WMoTe4 (P-3m1, no. 164) (-0.75% (0001) biaxial strain) was studied in rev-vdW-DF2, where its lattice parameter a equals 3.508 Å, its unit cell dimension c equals 28.28 Å, its mass density equals 8.707 g/cm3, its mean distance to the closest neighbouring atom equals 2.729 Å, its minimum first-shell distance around W equals 2.732 Å and its maximum first-shell bond length around tungsten equals 2.733 Å. Within DFT (LDA), Sc2InBiO6 (Cm, no. 8) is found to have a volume of 12.2 Å³ per atom. Within DFT-PBEsol, BaCuSeF (P4/nmm) is found to have a lattice parameter a of 4.168 Å, a unit cell dimension c of 9.041 Å, a mass density of 6.319 g/cm3 and a mean distance to the closest neighbouring atom of 2.552 Å. Experiment gives it a = 4.239, c = 9.122 Å. Within DFT-PBEsol, YCu3Te3 (R-3, no. 148) (with the lattice vectors of YCu3Se3) is found to have a mean distance to the closest neighbouring atom of 2.538 Å and an average nearest-neighbor distance at the 4-coordinate Te site of 2.521 Å. Within PBE+U, Mn6SbCoO12 (P1, no. 1) is found to have a lattice parameter a of 6.521 Å, a cell length b of 6.521 Å and a unit cell dimension c of 6.568 Å. InGa2AsBi2 (Cm, no. 8) was studied in DFT-PBEsol, where its electronic density of states near the Fermi level (within about 0.2 eV) equals 0.098 states/eV per atom. MgCdHg2Te4 (Pmm2, no. 25) (uniaxial strain ∥ [001]: +0.75%) was studied in PET-MAD-S 1.6+D3(BJ) (machine-learned potential), where its volume equals 34.3 Å³ per atom. Within RPBE, Al2B2N3Sb (P3m1, no. 156) (P = 10 GPa) is found to have an electronic density of states near the Fermi level (within about 0.2 eV) of 0.164 states/eV per atom. TiRuO4 (Cmmm) (+3% biaxial strain in the (100) plane) was studied in DFT (LDA), where its calculated band gap equals 0.00 eV. wurtzite cadmium telluride (P63mc, no. 186) was studied in WC, where its hole effective mass (harmonic mean over directions) equals 0.164 m_0. In experiments on CdTe (F-43m), the hole mass is 0.72 mₑ (of the heavy hole). Within DFT-PBEsol, HfSi2N4 (Pm, no. 6) (P = 10 GPa) is found to have a lattice parameter a of 7.798 Å, a cell length b of 3.026 Å, a unit cell dimension c of 8.203 Å, a mass density of 6.229 g/cm3, a mean distance to the closest neighbouring atom of 1.773 Å and an average nearest-neighbor distance at the 4-coordinate Hf site of 2.014 Å. Within r²SCAN+rVV10, Ba2MnHgS4 (P4/mmm, no. 123) (treated as non-magnetic) is found to have a calculated band gap of 0.00 eV. Within DFT-r2SCAN, an ultrathin sheet of CdSnBr6 (with the lattice vectors of ZnSnBr6) is found to have an ionization potential of 7.46 eV. Within DFT-PBEsol, Pb2ZrNbO6 (R3m, no. 160) (remark: doubtful: it includes the strain energy of another functional's geometry) is found to have an energy relative to the Fm-3m phase of -11.13 meV per atom. SrZrO2Se (P4/mmm) was studied in MACE-MPA-0 (machine-learned potential), where its Hill-averaged shear modulus GH equals 50.76 GPa, its E_VRH equals 130.1 GPa, its second-order elastic constant C11 equals 229.5 GPa, its second-order elastic constant C12 equals 88.29 GPa, its second-order elastic constant C13 equals 34.61 GPa and its second-order elastic constant C33 equals 152.6 GPa. Tl2Ba2CuO6 (I4/mmm) (-1.5% uniaxial strain along [001], other dimensions held) was studied in DFT-PBEsol, where its electronic density of states near the Fermi level (within about 0.4 eV) equals 0.125 states/eV per atom and its energy relative to the unstrained structure equals 1.912 meV per atom.